Calculated properties

rock-salt scandium monophosphide by RPBE -> density of states N(E) averaged over approximately EF ± 0.2 eV 0.124 states/eV per atom, orientationally averaged unscreened plasma frequency 2.803 eV, ρ0λ averaged over transport directions 43.72 10⁻¹⁶ Ω m²
NaAg₂ intermetallic in Fd3̄m, No. 227, +1% isotropic strain within the (001) plane by DFT (PBEsol) -> density of states N(E) averaged over approximately EF ± 0.2 eV 0.274 states/eV per atom, orientationally averaged unscreened plasma frequency 6.053 eV, free-carrier plasma energy in the ab plane 6.066 eV, c-axis Drude plasma frequency 6.029 eV, ρ0λ averaged over transport directions 13.61 10⁻¹⁶ Ω m², ρ0λ within the basal plane 13.50 10⁻¹⁶ Ω m²
LaRu2P2 in I4/mmm, on the lattice of LaRu2Si2 by DFT (PBEsol) -> density of states N(E) averaged over approximately EF ± 0.2 eV 0.441 states/eV per atom, orientationally averaged unscreened plasma frequency 3.639 eV, free-carrier plasma energy in the ab plane 2.955 eV, c-axis Drude plasma frequency 4.717 eV, ρ0λ averaged over transport directions 17.28 10⁻¹⁶ Ω m², ρ0λ within the basal plane 24.05 10⁻¹⁶ Ω m²
TaNbN₂ (tantalum niobium nitride) in Pmm2, No. 25 by r2SCAN meta-GGA -> density of states N(E) averaged over approximately EF ± 0.2 eV 0.039 states/eV per atom
L21 ZrCu₂Al by DFT (PBEsol) -> density of states N(E) averaged over approximately EF ± 0.2 eV 0.312 states/eV per atom, average Fermi velocity 7.160 10⁵ m/s, Voigt–Reuss–Hill shear modulus 51.67 GPa, VRH-averaged elastic modulus E 138.1 GPa, elastic stiffness constant C11 186.1 GPa, elastic stiffness constant C12 118.0 GPa
elemental ruthenium, pressure: 6 GPa by DFT-LDA -> density of states N(E) averaged over approximately EF ± 0.2 eV 0.725 states/eV per atom, average Fermi velocity 7.382 10⁵ m/s
RhO2 in P42/mnm by DFT (PBEsol) -> density of states N(E) averaged over approximately EF ± 0.2 eV 0.594 states/eV per atom, orientationally averaged unscreened plasma frequency 3.742 eV, free-carrier plasma energy in the ab plane 3.900 eV, c-axis Drude plasma frequency 3.404 eV, ρ0λ averaged over transport directions 11.04 10⁻¹⁶ Ω m², ρ0λ within the basal plane 10.69 10⁻¹⁶ Ω m²
B2 MgY, uniaxially strained by +2.4% along [110] by DFT (PBE) -> density of states N(E) averaged over approximately EF ± 0.2 eV 1.234 states/eV per atom, average Fermi velocity 2.875 10⁵ m/s
rock-salt zirconium(III) nitride, pressure: 7.5 GPa by r2SCAN meta-GGA -> density of states N(E) averaged over approximately EF ± 0.2 eV 0.314 states/eV per atom, average Fermi velocity 10.72 10⁵ m/s, orientationally averaged unscreened plasma frequency 9.099 eV, ρ0λ averaged over transport directions 6.551 10⁻¹⁶ Ω m²; vs measured: ZrN (Fm-3m): plasma energy 7.35 eV (film, 295 K, Drude-Lorentz fit to published optical spectra)
hcp titanium, pressure: 1.5 GPa by optB88-vdW -> density of states N(E) averaged over approximately EF ± 0.2 eV 1.079 states/eV per atom, average Fermi velocity 2.565 10⁵ m/s, orientationally averaged unscreened plasma frequency 3.931 eV, free-carrier plasma energy in the ab plane 3.894 eV, c-axis Drude plasma frequency 4.004 eV, ρ0λ averaged over transport directions 11.44 10⁻¹⁶ Ω m²; vs measured: Ti (P63/mmc) at ambient pressure: plasma energy 2.52 eV (Drude fit by eye to infrared optical constants)
SrIr2 in Fd-3m, -1.5% biaxial strain in the (001) plane by DFT (PBEsol) -> density of states N(E) averaged over approximately EF ± 0.2 eV 1.004 states/eV per atom, orientationally averaged unscreened plasma frequency 3.414 eV, free-carrier plasma energy in the ab plane 3.538 eV, c-axis Drude plasma frequency 3.152 eV, ρ0λ averaged over transport directions 14.08 10⁻¹⁶ Ω m², ρ0λ within the basal plane 12.74 10⁻¹⁶ Ω m²
Cu2RhAg in P3m1 by r2SCAN meta-GGA -> density of states N(E) averaged over approximately EF ± 0.2 eV 0.701 states/eV per atom, average Fermi velocity 4.225 10⁵ m/s, Voigt–Reuss–Hill shear modulus 54.73 GPa, VRH-averaged elastic modulus E 147.8 GPa, elastic stiffness constant C11 263.4 GPa, elastic stiffness constant C12 141.6 GPa
3R-CaSi2 in R-3m, +2.4% uniaxial strain along [11-20], other dimensions held by DFT (PBE) -> density of states N(E) averaged over approximately EF ± 0.2 eV 0.234 states/eV per atom, average Fermi velocity 4.159 10⁵ m/s, orientationally averaged unscreened plasma frequency 2.435 eV, ρ0λ averaged over transport directions 40.67 10⁻¹⁶ Ω m²
YPb₃ intermetallic in Pm3̄m, No. 221 by r2SCAN meta-GGA (remark: doubtful) -> density of states N(E) averaged over approximately EF ± 0.2 eV 0.496 states/eV per atom, average Fermi velocity 6.599 10⁵ m/s
beta-elemental tin in I4₁/amd, No. 141, pressure: 6 GPa by PW91 -> density of states N(E) averaged over approximately EF ± 0.2 eV 0.447 states/eV per atom, average Fermi velocity 13.33 10⁵ m/s, orientationally averaged unscreened plasma frequency 9.398 eV, free-carrier plasma energy in the ab plane 9.663 eV, c-axis Drude plasma frequency 8.844 eV, ρ0λ averaged over transport directions 8.133 10⁻¹⁶ Ω m²
Heusler NbRu₂Al, pressure: 9 GPa by r2SCAN meta-GGA -> density of states N(E) averaged over approximately EF ± 0.2 eV 0.051 states/eV per atom
B1 zirconium(IV) carbide by DFT-LDA -> density of states N(E) averaged over approximately EF ± 0.2 eV 0.151 states/eV per atom, average Fermi velocity 5.655 10⁵ m/s
TaWTiRu intermetallic in F4̄3m, No. 216 by DFT (PBEsol) -> density of states N(E) averaged over approximately EF ± 0.2 eV 0.544 states/eV per atom, average Fermi velocity 4.725 10⁵ m/s, Voigt–Reuss–Hill shear modulus 84.70 GPa, VRH-averaged elastic modulus E 228.1 GPa, elastic stiffness constant C11 387.3 GPa, elastic stiffness constant C12 177.8 GPa
RuMo intermetallic in R3̄m, No. 166 by DFT (PBE) -> density of states N(E) averaged over approximately EF ± 0.2 eV 1.044 states/eV per atom, average Fermi velocity 5.465 10⁵ m/s
B2 ScMg in Pm-3m by DFT (PBEsol) -> density of states N(E) averaged over approximately EF ± 0.2 eV 1.219 states/eV per atom, average Fermi velocity 3.091 10⁵ m/s, Voigt–Reuss–Hill shear modulus 29.98 GPa, VRH-averaged elastic modulus E 75.38 GPa, elastic stiffness constant C11 66.77 GPa, elastic stiffness constant C12 44.20 GPa
nickel monoboride in Pnma, No. 62 by DFT-LDA -> density of states N(E) averaged over approximately EF ± 0.2 eV 0.389 states/eV per atom
L12 scandium trialuminide, -1.5% isotropic strain within the (110) plane by revPBE -> density of states N(E) averaged over approximately EF ± 0.2 eV 0.335 states/eV per atom, average Fermi velocity 6.994 10⁵ m/s, elastic strain energy 4.653 meV/atom, mean in-plane normal stress in the tension-positive convention -3.081 GPa
Li₂MgTl intermetallic in Fm3̄m, No. 225 by r2SCAN meta-GGA -> density of states N(E) averaged over approximately EF ± 0.2 eV 0.285 states/eV per atom, average Fermi velocity 10.63 10⁵ m/s
GaAlNAs in P3m1, No. 156 by DFT (PBEsol) -> density of states N(E) averaged over approximately EF ± 0.2 eV 0.149 states/eV per atom, average Fermi velocity 3.939 10⁵ m/s
B1 columbium carbide, +1% isotropic strain within the (001) plane by PBEsol+SOC -> density of states N(E) averaged over approximately EF ± 0.2 eV 0.363 states/eV per atom, average Fermi velocity 8.065 10⁵ m/s
InCuO2 in R-3m, on the lattice of LaCuO2 by DFT (PBEsol) (remark: doubtful) -> density of states N(E) averaged over approximately EF ± 0.2 eV 0.240 states/eV per atom
NiAs-type SnCu, uniaxially strained by -2% along [0001] by PW91 -> density of states N(E) averaged over approximately EF ± 0.2 eV 0.334 states/eV per atom, average Fermi velocity 11.89 10⁵ m/s, elastic strain energy 3.453 meV/atom, longitudinal stress in uniaxial tension (+) or compression (−) -2.647 GPa
Li in Fm-3m, +1.2% biaxial strain in the (110) plane by DFT (PBEsol) -> density of states N(E) averaged over approximately EF ± 0.2 eV 0.495 states/eV per atom, average Fermi velocity 7.989 10⁵ m/s, orientationally averaged unscreened plasma frequency 6.621 eV, ρ0λ averaged over transport directions 9.529 10⁻¹⁶ Ω m², elastic strain energy 0.288 meV/atom, mean in-plane normal stress in the tension-positive convention 0.213 GPa; vs measured: unstrained Li (Im-3m): plasma energy 6.4 eV (Drude fit to optical data)
NaAlSi (sodium aluminum silicide) in P4/nmm, No. 129, pressure: 4 GPa by DFT-LDA -> density of states N(E) averaged over approximately EF ± 0.2 eV 0.161 states/eV per atom
palladium ditelluride in P3̄m1, No. 164 by DFT (PBEsol) -> density of states N(E) averaged over approximately EF ± 0.2 eV 0.479 states/eV per atom, average Fermi velocity 6.689 10⁵ m/s, Voigt–Reuss–Hill shear modulus 30.89 GPa, VRH-averaged elastic modulus E 80.71 GPa, elastic stiffness constant C11 128.8 GPa, elastic stiffness constant C12 54.16 GPa
hexagonal trinickel nitride by r2SCAN meta-GGA -> density of states N(E) averaged over approximately EF ± 0.2 eV 0.528 states/eV per atom
yttrium dicarbide in P6/mmm, No. 191, at the lattice parameters of YB₂ by r²SCAN+SOC -> density of states N(E) averaged over approximately EF ± 0.2 eV 0.416 states/eV per atom, orientationally averaged unscreened plasma frequency 7.515 eV, free-carrier plasma energy in the ab plane 8.376 eV, c-axis Drude plasma frequency 5.395 eV, ρ0λ averaged over transport directions 7.109 10⁻¹⁶ Ω m², ρ0λ within the basal plane 5.834 10⁻¹⁶ Ω m²